First-principles data

| crystal | space group | system | functional | remark | result | experiment |
|---|---|---|---|---|---|---|
| TiCo6Ge6 | P6/mmm, no. 191 | (11-20) biaxial strain, ε = -1% | DFT-PBEsol | - | average DOS within approximately ±0.4 eV of the Fermi level 0.769 states/eV per atom; elastic strain energy 3.633 meV atom⁻¹; average in-plane normal stress (+ tensile, − compressive) -4.453 GPa | - |
| NbPbSi2Ge4 | Pm, no. 6 | - | DFT-r2SCAN | - | average DOS within approximately ±0.4 eV of the Fermi level 0.364 states/eV per atom | - |
| TiOs2 | P63/mmc, no. 194 | at the lattice parameters of ZrOs2 | DFT-r2SCAN | - | average DOS within approximately ±0.4 eV of the Fermi level 1.055 states/eV per atom | - |
| GaAl11 | Amm2, no. 38 | applied [010]–[001] shear of +3.38% | PBE+D3(BJ) | - | average DOS within approximately ±0.4 eV of the Fermi level 0.379 states/eV per atom | - |
| TiTaC | Imma, no. 74 | - | AM05 | - | average DOS within approximately ±0.4 eV of the Fermi level 0.625 states/eV per atom | - |
| La-123 | Pmmm, no. 47 | - | DFT-PBEsol | doubtful | average DOS within approximately ±0.4 eV of the Fermi level 0.382 states/eV per atom | - |
| ZrTi2Mo3N6 | P3m1, no. 156 | - | DFT-r2SCAN | - | average DOS within approximately ±0.4 eV of the Fermi level 0.494 states/eV per atom | - |
| W2Re2S4TeSe3 | Pm, no. 6 | P = 0.5 GPa | r2SCAN+rVV10 | - | average DOS within approximately ±0.4 eV of the Fermi level 0.370 states/eV per atom | - |
| MnPd | C2/m, no. 12 | P = 3 GPa | DFT-PBEsol | - | average DOS within approximately ±0.4 eV of the Fermi level 0.756 states/eV per atom; largest local magnetic moment (spin contribution) 3.486 μB | MnPd (CuAuI type, P4/mmm) at ambient pressure: ordered moment 4.4 μB (for Mn, 298 K, neutron diffraction) |
| CoAlNi | P3m1, no. 156 | - | DFT-PBEsol | - | average DOS within approximately ±0.4 eV of the Fermi level 1.025 states/eV per atom; largest local magnetic moment (spin contribution) 0.978 μB | - |
| zirconium ditelluride | Cmce, no. 64 | - | r2SCAN+rVV10 | - | average DOS within approximately ±0.4 eV of the Fermi level 0.236 states/eV per atom | - |
| Pt2SSe3 | P21/m | - | DFT (LDA) | - | average DOS within approximately ±0.4 eV of the Fermi level 0.234 states/eV per atom | - |
| MoVS4 | P-3m1, no. 164 | +1% strain along [1-100], no Poisson relaxation | LAK | - | average DOS within approximately ±0.4 eV of the Fermi level 0.128 states/eV per atom; spin polarization P close to the Fermi level -36.24 %; largest local magnetic moment (spin contribution) 0.985 μB | - |
| AuCu3Sn4 | P-6m2 | +5.4% shear strain between [1-100] and [0001] | DFT-PBE | - | average DOS within approximately ±0.4 eV of the Fermi level 0.338 states/eV per atom | - |
| L10 PtNi | P4/mmm | - | DFT-PBE | - | average DOS within approximately ±0.4 eV of the Fermi level 1.740 states/eV per atom | - |
| TaNb3Co8 | R3m, no. 160 | (0001) biaxial strain, ε = +2% | DFT-PBE | - | average DOS within approximately ±0.4 eV of the Fermi level 1.601 states/eV per atom; spin polarization P close to the Fermi level -8.72 %; largest local magnetic moment (spin contribution) 0.508 μB; average in-plane normal stress (+ tensile, − compressive) 8.121 GPa | - |
| Ca2TaO4 | Cmce, no. 64 | - | DFT-PBEsol | - | average DOS within approximately ±0.4 eV of the Fermi level 0.358 states/eV per atom | - |
| MoC2 | P63/mmc, no. 194 | at the lattice parameters of MoB2 | vdW-DF | - | average DOS within approximately ±0.4 eV of the Fermi level 0.521 states/eV per atom | - |
| NiTi | I4/mmm, no. 139 | - | PW91 | - | average DOS within approximately ±0.4 eV of the Fermi level 1.155 states/eV per atom; spin polarization P close to the Fermi level -2.13 %; largest local magnetic moment (spin contribution) 0.427 μB | - |
| Au7Ag3Sn2Bi3 | P3m1 | - | TPSS | - | average DOS within approximately ±0.4 eV of the Fermi level 0.355 states/eV per atom | - |
| ThFe4Al8 | I4/mmm | +0.75% uniaxial strain along [110] | DFT-PBEsol | - | average DOS within approximately ±0.4 eV of the Fermi level 0.582 states/eV per atom; spin polarization P close to the Fermi level -28.18 %; largest local magnetic moment (spin contribution) 1.397 μB; elastic strain energy 0.564 meV atom⁻¹; applied uniaxial stress (σ > 0 for tension) 1.618 GPa | unstrained ThFe4Al8 (I4/mmm): ordered moment 1 μB (powder, for Fe, 1.5 K, neutron diffraction) |
| HfNb3O8 | Cmmm, no. 65 | ε_[100] = -0.8%, uniaxial | DFT-PBE | - | average DOS within approximately ±0.4 eV of the Fermi level 0.560 states/eV per atom | - |
| Fe7Pt8Pd | Cmmm | - | DFT-PBEsol | - | average DOS within approximately ±0.4 eV of the Fermi level 0.834 states/eV per atom; spin polarization P close to the Fermi level -30.17 %; largest local magnetic moment (spin contribution) 2.960 μB | - |
| W2MoCrC4 | Cm, no. 8 | - | DFT (LDA) | - | average DOS within approximately ±0.4 eV of the Fermi level 0.250 states/eV per atom | - |
| HfZr3Ti2N6 | P-3m1, no. 164 | - | LAK | - | average DOS within approximately ±0.4 eV of the Fermi level 0.330 states/eV per atom | - |
| WTaS4 | P2/m, no. 10 | - | DFT (LDA) | - | average DOS within approximately ±0.4 eV of the Fermi level 0.438 states/eV per atom | - |
| xifengite (Fe5Si3) | - | (0001) biaxial strain, ε = -1% | PW91 | - | average DOS within approximately ±0.4 eV of the Fermi level 0.920 states/eV per atom; spin polarization P close to the Fermi level -33.43 %; largest local magnetic moment (spin contribution) 1.670 μB | unstrained Fe5Si3 (Mn5Si3 type, P63/mcm): ordered moment 1.05 μB (for Fe, one of two inequivalent Fe sites) |
| SnSi9C2 | Cm, no. 8 | ε_[010] = -2%, uniaxial | DFT (LDA) | - | average DOS within approximately ±0.4 eV of the Fermi level 0.149 states/eV per atom; applied uniaxial stress (σ > 0 for tension) -2.613 GPa | - |
| V2GaO4 | Fd-3m, no. 227 | (110) biaxial strain, ε = -2% | DFT (LDA) | - | average DOS within approximately ±0.4 eV of the Fermi level 0.655 states/eV per atom; elastic strain energy 6.897 meV atom⁻¹; average in-plane normal stress (+ tensile, − compressive) -5.442 GPa | - |
| IrPtO4 | Pmmm, no. 47 | (001) biaxial strain, ε = -1.5% | DFT-PBE | - | average DOS within approximately ±0.4 eV of the Fermi level 0.485 states/eV per atom; elastic strain energy 9.842 meV atom⁻¹; average in-plane normal stress (+ tensile, − compressive) -9.514 GPa | - |
| V3Hf2Ta3C8 | Pm, no. 6 | - | DFT-PBE | - | average DOS within approximately ±0.4 eV of the Fermi level 0.454 states/eV per atom | - |
| WTiMo2Te8 | Pmm2, no. 25 | ε_[100] = +1.5%, uniaxial | rev-vdW-DF2 | - | average DOS within approximately ±0.4 eV of the Fermi level 0.436 states/eV per atom; elastic strain energy 1.680 meV atom⁻¹; applied uniaxial stress (σ > 0 for tension) 1.458 GPa | - |